First-principles data

AgCuHgSiS4 [I-4] was studied in r2SCAN+rVV10, where its theoretical electronic band gap equals 0.64 eV.
Within r2SCAN meta-GGA, InAsO3 [Pnma] is found to have a theoretical electronic band gap of 2.60 eV.
Within HSE06 hybrid DFT, Ag2HgGeS4 [I-42m] is found to have a theoretical electronic band gap of 1.25 eV.
Within HSE06 hybrid DFT, Cd5In2Te8 [I-4m2] is found to have a theoretical electronic band gap of 1.45 eV.
Within HSE06 hybrid DFT, Sr2Mg(BO3)2 [C2/m] is found to have a theoretical electronic band gap of 6.59 eV. When it is measured, the optical gap is 7.21 eV (single crystal, UV cut-off edge in transmission).
Within r2SCANh, hexagonal BaAl2O4 [P63] is found to have a theoretical electronic band gap of 5.60 eV. As measured, it has an optical gap of 6.5 eV (roughly, at 10 K, by ultraviolet excitation spectroscopy, on a powder).
Within r2SCAN meta-GGA, BaAu2Sb2 [P2_1/m] is found to have a theoretical electronic band gap of 0.00 eV.
TmOI [P4/nmm] was studied in HSE06 hybrid DFT (remark: 4f levels left out), where its theoretical electronic band gap equals 4.27 eV.